| Formula | Symmetry | System | Theory | Result | experimental value |
|---|---|---|---|---|---|
| BTO | Amm2 | - | GGA-PBE | a-axis length 3.982 Å; b lattice parameter 5.808 Å; unit-cell parameter c 5.859 Å; volumetric mass density 5.715 g/cc; mean NN distance 2.069 Å; shortest center-to-vertex distance in the O coordination polyhedron 1.849 Å | a = 3.984, b = 5.674, c = 5.692 Å (diffraction, on the paper's own axes); BaTiO3 (perovskite, P4mm): density 6 g/cm³ (approximate) |
| GeBi2Te4 | - | sheet | GGA-PBE | a-axis length 4.345 Å; mean NN distance 3.041 Å; thickness d from the bottommost to the topmost atom 11.35 Å; shortest center-to-vertex distance in the Ge coordination polyhedron 2.861 Å; distance from Ge to its farthest first-shell neighbor 2.861 Å | - |
| PbSnSSe | Pmm2 | - | GGA-PBE | a-axis length 4.248 Å; b lattice parameter 6.039 Å; unit-cell parameter c 4.405 Å; volumetric mass density 6.421 g/cc; mean NN distance 2.892 Å | - |
| SrHfCu2Sb4 | P4mm | under 6 GPa | GGA-PBE | a-axis length 4.223 Å; unit-cell parameter c 9.706 Å; volumetric mass density 8.447 g/cc; mean NN distance 2.832 Å; shortest center-to-vertex distance in the Cu coordination polyhedron 2.602 Å; distance from Cu to its farthest first-shell neighbor 2.636 Å | - |
| PtNiGeSi | Pmc2_1 | uniaxially strained by +3% along [001] | GGA-PBEsol | a-axis length 3.459 Å; b lattice parameter 5.865 Å; unit-cell parameter c 5.579 Å; volumetric mass density 10.40 g/cc; mean NN distance 2.342 Å; shortest center-to-vertex distance in the Pt coordination polyhedron 2.366 Å | - |
| Zn2AsF | R3m | under 10 GPa | GGA-PBEsol | a-axis length 4.129 Å; unit-cell parameter c 11.37 Å; volumetric mass density 6.666 g/cc; mean NN distance 2.181 Å | - |
| Mg2Co3Cu3C2 | P-4m2 | under 5 GPa | r²SCAN | a-axis length 3.795 Å; unit-cell parameter c 7.538 Å; volumetric mass density 6.731 g/cc; mean NN distance 2.036 Å; shortest center-to-vertex distance in the Mg coordination polyhedron 2.600 Å; distance from Mg to its farthest first-shell neighbor 2.751 Å | - |
| AgGaOTe | R3m | under 2 GPa | LDA | a-axis length 3.083 Å; unit-cell parameter c 24.97 Å; volumetric mass density 7.786 g/cc; mean NN distance 2.490 Å; shortest center-to-vertex distance in the Ag coordination polyhedron 3.083 Å; distance from Ag to its farthest first-shell neighbor 3.166 Å | - |
| Sn3SiO8 | R-3 | - | GGA-PBEsol | a-axis length 6.907 Å; unit-cell parameter c 8.818 Å; volumetric mass density 7.003 g/cc; mean NN distance 1.905 Å; shortest center-to-vertex distance in the Sn coordination polyhedron 2.006 Å; distance from Sn to its farthest first-shell neighbor 2.164 Å | - |
| Ni2GeSi | Pmc2_1 | +2.4% (001) biaxial strain | GGA-PBEsol | a-axis length 3.507 Å; b lattice parameter 5.761 Å; unit-cell parameter c 5.074 Å; volumetric mass density 7.066 g/cc; mean NN distance 2.303 Å; shortest center-to-vertex distance in the Ge coordination polyhedron 2.326 Å | - |
| calcium magnesium metasilicate diopside | - | uniaxially strained by -0.75% along [010] | GGA-PBE | a-axis length 9.914 Å; b lattice parameter 8.959 Å; unit-cell parameter c 5.338 Å; volumetric mass density 3.163 g/cc; mean NN distance 1.744 Å; shortest center-to-vertex distance in the Ca coordination polyhedron 2.348 Å | CaMgSi2O6 (C2/c): a = 9.752, b = 8.926, c = 5.248 Å (powder XRD, on the paper's own axes); unstrained CaMgSi2O6 (diopside, C2/c): density 3.275 g/cm³ (at STP) |
| W4S3Se5 | P3m1 | +1% (0001) biaxial strain | PBE+D3(BJ) | a-axis length 3.261 Å; unit-cell parameter c 24.99 Å; volumetric mass density 8.850 g/cc; mean NN distance 2.489 Å; shortest center-to-vertex distance in the Se coordination polyhedron 2.530 Å; distance from Se to its farthest first-shell neighbor 2.538 Å | - |
| HfVO4 | Cmmm | - | GGA-PBE | a-axis length 6.574 Å; b lattice parameter 6.659 Å; unit-cell parameter c 3.121 Å; volumetric mass density 7.134 g/cc; mean NN distance 1.971 Å | - |
| YLuAl2O6 | P-3m1 | - | GGA-PBE | a-axis length 3.430 Å; unit-cell parameter c 11.48 Å; volumetric mass density 5.873 g/cc; mean NN distance 1.941 Å; shortest center-to-vertex distance in the Lu coordination polyhedron 2.222 Å; distance from Lu to its farthest first-shell neighbor 2.222 Å | - |
| A15 Mo3Pt | Pm-3n | -1% biaxial strain in the (111) plane | GGA-PBE | a-axis length 5.001 Å; volumetric mass density 12.83 g/cc; mean NN distance 2.573 Å; shortest center-to-vertex distance in the Pt coordination polyhedron 2.791 Å; distance from Pt to its farthest first-shell neighbor 2.801 Å; ε_⊥ (normal to the (111) plane) 1.480 % | unstrained Mo3Pt (Pm-3n): a = 4.987 Å |
| alpha-germanium(IV) nitride | - | - | GGA-PBEsol | a-axis length 8.228 Å; unit-cell parameter c 5.950 Å; volumetric mass density 5.215 g/cc; mean NN distance 1.835 Å; shortest center-to-vertex distance in the Ge coordination polyhedron 1.828 Å; distance from Ge to its farthest first-shell neighbor 1.852 Å | a = 8.196, c = 5.93 Å (α), density 5.25 g/cm³ (α) |
| Cs5Cl3Br2 | Cmmm | - | GGA-PBEsol | a-axis length 5.875 Å; b lattice parameter 29.26 Å; unit-cell parameter c 4.147 Å; volumetric mass density 4.335 g/cc; mean NN distance 3.559 Å; shortest center-to-vertex distance in the Cl coordination polyhedron 3.512 Å | - |
| KTmCoF6 | P321 | - | PBE+U | a-axis length 9.594 Å; unit-cell parameter c 5.605 Å | - |
| cubic PTO | - | - | GGA-PBE | a-axis length 3.966 Å; volumetric mass density 8.065 g/cc; mean NN distance 2.147 Å | a = 3.96 Å (cubic perovskite); PbTiO3 (perovskite, P4mm): density 8.014 g/cm³ (from unit-cell volume) |
| α-lead monoxide | - | -1.5% (001) biaxial strain | PBE+D3(BJ) | a-axis length 3.970 Å; unit-cell parameter c 5.084 Å; volumetric mass density 9.248 g/cc; mean NN distance 2.325 Å; shortest center-to-vertex distance in the Pb coordination polyhedron 2.325 Å; distance from Pb to its farthest first-shell neighbor 2.325 Å | unstrained PbO (litharge (tetragonal), P4/nmm): density 9.3 g/cm³; unstrained PbO (tetragonal, P4/nmm): a = 3.976, c = 5.025 Å |
| Ga5AlN5P | P3m1 | at 8 GPa | GGA-PBEsol | a-axis length 3.208 Å; unit-cell parameter c 15.99 Å; volumetric mass density 5.553 g/cc; mean NN distance 1.944 Å; shortest center-to-vertex distance in the P coordination polyhedron 2.188 Å; distance from P to its farthest first-shell neighbor 2.308 Å | - |
| Mo2GeSi3 | Amm2 | uniaxially strained by +0.8% along [100] | r²SCAN | a-axis length 4.608 Å; b lattice parameter 4.571 Å; unit-cell parameter c 7.903 Å; volumetric mass density 6.957 g/cc; mean NN distance 2.599 Å; shortest center-to-vertex distance in the Mo coordination polyhedron 2.605 Å | - |
| Pt2Ni6GeSi7 | Pm | under 10 GPa | GGA-PBE | a-axis length 5.233 Å; b lattice parameter 3.378 Å; unit-cell parameter c 11.34 Å; volumetric mass density 8.379 g/cc; mean NN distance 2.294 Å; shortest center-to-vertex distance in the Ni coordination polyhedron 2.209 Å | - |
| Ti2ZrCN2 | I4/mmm | -3% (110) biaxial strain | r²SCAN | a-axis length 3.126 Å; unit-cell parameter c 12.67 Å; volumetric mass density 6.096 g/cc; mean NN distance 2.058 Å; shortest center-to-vertex distance in the Zr coordination polyhedron 2.160 Å; distance from Zr to its farthest first-shell neighbor 2.260 Å | - |